First-principles data

* MnB2GeO6 (R-3), spins alternating (0001) planes: hybrid DFT (HSE06) calculated band-gap energy 5.17 eV
* Ti4MnPd3 (P4/mmm, tetragonal): PET-OMat-S (machine-learned potential) formation energy from the elements -0.51 eV atom⁻¹
* IrCo2Ni2 (C2/m): vdW-DF2 formation energy from the elements 0.03 eV atom⁻¹
* CS14 (R-3m), at 2 GPa: r²SCAN+rVV10 hole effective mass (harmonic mean over directions) 2.326 m_0
* ordered In0.4Al0.6N (C2/m, monoclinic), +2% equibiaxial strain in (001): PET-MAD-S 1.6+D3(BJ) (machine-learned potential) energy relative to the unstrained structure 10.21 meV/atom, half-trace of the in-plane stress tensor (compression negative) 7.862 GPa
* LaHfSbO6 (P312, trigonal): hybrid DFT (HSE06) (remark: doubtful) hole effective mass (harmonic mean over directions) 3.049 m_0
* Sb2Al3PAs4 (Imm2): DFT (PBEsol) formation energy from the elements -0.01 eV atom⁻¹
* Rh7Al (Fm-3m, cubic), -2.25% biaxial strain in (001), no Poisson relaxation: TPSS calculated band-gap energy 0.00 eV
* In4CSeS (Imma): DFT (r2SCAN) atomic volume 23.9 Å^3/atom
* HgAlBSnO6 (R3, rhombohedral): hybrid DFT (HSE06) (remark: doubtful: it includes the strain energy of another functional's geometry) formation energy from the elements -1.79 eV atom⁻¹
* Ba3Mg3In2Ga (P-62m), +3% biaxial strain in the (11-20) plane, other dimensions held: HSE03 N(E) within ~0.2 eV of E_F 0.888 states/eV per atom, energy relative to the unstrained structure 10.44 meV/atom, half-trace of the in-plane stress tensor (compression negative) 1.588 GPa
* CoNi2Ga (P4/mmm, tetragonal): HISS net magnetic moment μ 0.64 μ_B/atom
* AgGaSe2 (P42/m), on the lattice of AuGaSe2: M06-SX calculated smallest valence-to-conduction band gap at the same k-point 3.882 eV, median optical excitation energy 7.143 eV; vs expt.: unstrained AgGaSe2 (I-42d): band gap = 1.83 eV
* RuAl2 (I4/mmm, tetragonal), -2% strain applied along the [110] axis: AM05 energy relative to the unstrained structure 5.486 meV/atom, uniaxial stress (tension positive) -6.466 GPa
* Ti3Au2In (P4/mmm, tetragonal), under 4 GPa pressure: r²SCAN-L (remark: doubtful) net magnetic moment μ 0.41 μ_B/atom
* Pb2SnTi3O9 (Cmmm, orthorhombic): evGW@r²SCAN E_onset (α = 10 μm⁻¹) 4.154 eV, R(589 nm) 20.87 %, RI at 589 nm 2.682, imaginary refractive index (589 nm) 0.000, RI at 193 nm 2.680, imaginary refractive index (193 nm) 1.630